Computed values

When a neutral phosphorus-on-arsenic antisite defect in InAl$_{3}$P$_{3}$As (Pmm2, #25) (64-atom cell) is calculated with hybrid DFT (HSE06), the calculated widest gap near the Fermi level is 2.077 eV and the calculated gap between filled and empty levels is 2.077 eV.
We ran DFT (r2SCAN) on neutral interstitial cesium in Cs$_{2}$TaOCl$_{5}$ (I4mm, #107) (36-atom cell) and found that its calculated widest gap near the Fermi level is 3.157 eV and its calculated gap between filled and empty levels is 0.000 eV.
We ran DFT-PBEsol on silicon-site beryllium in bismuth orthosilicate (I-43d, #220) (1 in 6) (remark: doubtful: the moment doesn't fit the electron count, so bands are partly filled on this k-mesh) and found that its calculated widest gap near the Fermi level is 3.852 eV and its calculated gap between filled and empty levels is 0.000 eV. When undoped Bi4Si3O12 (I-43d) is measured, the optical gap is 4.35 eV (single crystal, transmission cut-off wavelength).
We ran DFT-PBEsol on S substituting for As (site 3 of 4) in Al4As3Sb (Cm) (1 in 12) and found that its calculated widest gap near the Fermi level is 0.662 eV and its calculated gap between filled and empty levels is 0.000 eV.
When mullite-type Bi$_{2}$Al$_{4}$O$_{9}$ is calculated with DD-r²SCANH+SOC, the calculated widest gap near the Fermi level is 5.085 eV and the calculated gap between filled and empty levels is 5.085 eV.
We ran mTASK on a 2D sheet of HfSnPtSe$_{6}$ and found that its calculated widest gap near the Fermi level is 1.763 eV and its calculated gap between filled and empty levels is 1.763 eV.
When a neutral scandium-on-niobium antisite defect in ScNbCo$_{2}$Sb$_{2}$ (Pmn2$_{1}$, #31) (24-atom cell) is calculated with MS0 (remark: doubtful: the moment doesn't fit the electron count, so bands are partly filled on this k-mesh), the calculated widest gap near the Fermi level is 0.802 eV and the calculated gap between filled and empty levels is 0.000 eV.
When H substituting for O (site 3 of 4) in CaAl2O4 (P21/m) (12.5% H) is calculated with GW (G0W0@HSE06), the calculated widest gap near the Fermi level is 5.291 eV.
We ran hybrid DFT (HSE06) on tin-site tantalum in Ruddlesden–Popper Ba$_{3}$Sn$_{2}$O$_{7}$ (1 in 4) and found that its calculated widest gap near the Fermi level is 3.332 eV and its calculated gap between filled and empty levels is 0.000 eV.
When a neutral phosphorus monovacancy (site 2 of 2) in Sr$_{4}$P$_{2}$ClBr (P2/m, #10) (32-atom cell) is calculated with DFT-PBEsol, the calculated widest gap near the Fermi level is 0.465 eV and the calculated gap between filled and empty levels is 0.000 eV.
We ran hybrid DFT (HSE06) on mercury-site gallium in Cd$_{3}$HgTe$_{4}$ (Amm2, #38) (1 in 4) and found that its calculated widest gap near the Fermi level is 0.729 eV and its calculated gap between filled and empty levels is 0.000 eV. Measurements on Cd0.75Hg0.25Te (alloy, F-43m) find an optical gap of 1.15 eV (film, electrodeposited as x = 0.72, annealed at 300 C with Hg loss, optical absorption).
We ran HISS on a neutral chlorine monovacancy in KAcCl$_{4}$ (P4/mmm, #123) (24-atom cell) and found that its calculated widest gap near the Fermi level is 4.894 eV, its calculated gap between filled and empty levels is 1.147 eV, its net spin moment of the cell is 1 μB and its largest spin moment on one atom is 0.072 μB.
When sulfur-site phosphorus in HfSSe (P-1, #2) (1 in 12) is calculated with MN15-L, the calculated widest gap near the Fermi level is 1.018 eV and the calculated gap between filled and empty levels is 0.000 eV.
When Ba$_{3}$W$_{2}$O$_{9}$ (R-3c, #167) is calculated with optB88-vdW, the calculated widest gap near the Fermi level is 3.553 eV and the calculated gap between filled and empty levels is 3.553 eV.
We ran LAK on aluminum-site zinc (site 1 of 2) in Al$_{4}$AsSb$_{3}$ (I-42m, #121) (1 in 16) and found that its calculated widest gap near the Fermi level is 1.429 eV and its calculated gap between filled and empty levels is 0.000 eV.
We ran DD-PBE0 on neutral interstitial cadmium in MgCdZn$_{4}$O$_{6}$ (P3, #143) (36-atom cell) and found that its calculated widest gap near the Fermi level is 1.763 eV and its calculated gap between filled and empty levels is 0.000 eV.
We ran hybrid DFT (HSE06) on a neutral In vacancy (site 1 of 2) in InGaN2 (Cc) (32-atom cell) and found that its calculated widest gap near the Fermi level is 0.759 eV, its calculated gap between filled and empty levels is 0.759 eV, its net spin moment of the cell is 3 μB and its largest spin moment on one atom is 0.701 μB. In experiments on In0.5Ga0.5N (alloy, wurtzite, P63mc), the band gap is 1.75 eV (film, 295 K, optical absorption).
When aluminum-site magnesium (next to 4 P) in InAl$_{3}$P$_{3}$Sb (R3m, #160) (1 in 12) is calculated with optPBE-vdW (remark: doubtful: the moment doesn't fit the electron count, so bands are partly filled on this k-mesh), the calculated widest gap near the Fermi level is 0.617 eV and the calculated gap between filled and empty levels is 0.000 eV.
We ran HISS on fluorine-site sulfur (site 1 of 3) in CaTiF$_{5}$ (C2/c, #15) (1 in 20) (remark: doubtful) and found that its calculated widest gap near the Fermi level is 1.564 eV.
We ran RS-DDH on aluminum-site germanium in Fr$_{2}$TlAlF$_{6}$ (Fm-3m, #225) (14.3% Ge) and found that its calculated widest gap near the Fermi level is 3.639 eV, its calculated gap between filled and empty levels is 3.190 eV, its net spin moment of the cell is 1 μB and its largest spin moment on one atom is 0.403 μB.
We ran N12 on a neutral Se vacancy in YAgSeTe (Cmm2) (32-atom cell) and found that its calculated widest gap near the Fermi level is 0.889 eV and its calculated gap between filled and empty levels is 0.889 eV.
When lanthanum-site scandium in hexagonal lanthanum oxide (1 in 18) is calculated with BLYP, the calculated widest gap near the Fermi level is 3.852 eV and the calculated gap between filled and empty levels is 3.852 eV. In experiments on undoped La2O3 (P-3m1), the band gap is 6.0 eV.
We ran hybrid DFT (HSE06) on Ba3UAgS6 (R-3c) (remark: doubtful: the step to a band edge, which was taken from another method's bands, may not hold here) and found that its calculated widest gap near the Fermi level is 2.974 eV and its calculated gap between filled and empty levels is 2.974 eV.
We ran hybrid DFT (HSE06) on Ga$_{15}$SeN$_{16}$ (R3m, #160) and found that its calculated widest gap near the Fermi level is 1.382 eV, its calculated gap between filled and empty levels is 1.382 eV and its largest spin moment on one atom is 0.438 μB.
When Cl substituting for Se (site 1 of 6) in MgCd2Se3 (P1) (1 in 12) is calculated with DFT-PBEsol, the calculated widest gap near the Fermi level is 0.856 eV and the calculated gap between filled and empty levels is 0.000 eV.
We ran hybrid DFT (HSE06) on strontium-site calcium (14-fold site) in Sr$_{5}$Bi$_{2}$O$_{2}$ (P4/mmm, #123) (1 in 20) and found that its calculated widest gap near the Fermi level is 1.223 eV and its calculated gap between filled and empty levels is 1.223 eV.
When selenium-site arsenic in Zn$_{3}$Se$_{2}$Te (I-4m2, #119) (1 in 10) is calculated with optB88-vdW, the calculated widest gap near the Fermi level is 0.932 eV and the calculated gap between filled and empty levels is 0.000 eV.
We ran hybrid DFT (HSE06) on InAl$_{3}$As$_{4}$ (P3m1, #156) and found that its calculated widest gap near the Fermi level is 1.839 eV and its calculated gap between filled and empty levels is 1.839 eV.
When oxygen-site sulfur (site 4 of 6) in Al$_{4}$GeSiO$_{10}$ (Amm2, #38) (1 in 30) is calculated with hybrid DFT (HSE06), the calculated widest gap near the Fermi level is 4.351 eV and the calculated gap between filled and empty levels is 4.351 eV.
When molybdenum-site tantalum (site 2 of 2) in Mo$_{3}$VS$_{6}$Se$_{2}$ (P-6m2, #187) (1 in 9) is calculated with HSE12s (remark: doubtful: the moment doesn't fit the electron count, so bands are partly filled on this k-mesh), the calculated widest gap near the Fermi level is 0.265 eV, the calculated gap between filled and empty levels is 0.000 eV, the net spin moment of the cell is 3.111 μB and the largest spin moment on one atom is 1.363 μB.
We ran PBE0-1/3 on cobalt-site iron in Li$_{2}$CoGeS$_{4}$ (Pc, #7) (1 in 4) and found that its calculated widest gap near the Fermi level is 4.576 eV, its calculated gap between filled and empty levels is 4.576 eV, its net spin moment of the cell is 13 μB and its largest spin moment on one atom is 3.606 μB.
We ran LAK on As substituting for Se in Ag3TeSe3Br (R3m) (1 in 12) (remark: doubtful) and found that its calculated widest gap near the Fermi level is 0.608 eV.